DFT results

## orthorhombic Ru2Si3
HSE06 results
lattice constant a: 10.998 Å
lattice constant b: 8.900 Å
lattice constant c: 5.505 Å
measured: a = 10.991, b = 8.905, c = 5.495 Å (diffraction, on the paper's own axes)

## Ga4SnS7 (Pc), geometry: r2SCAN
r2SCAN0 results
calculated band gap: 4.19 eV
measured: band gap 3.1 eV